formula	symmetry	theory	cell volume per atom [Å³ per atom]	experiment
NbS	Fm-3m, cubic	PET-MAD-S 1.6 (machine-learned potential)	16.1	NbS (P-6m2): volume 15.55 Å³/atom (diffraction)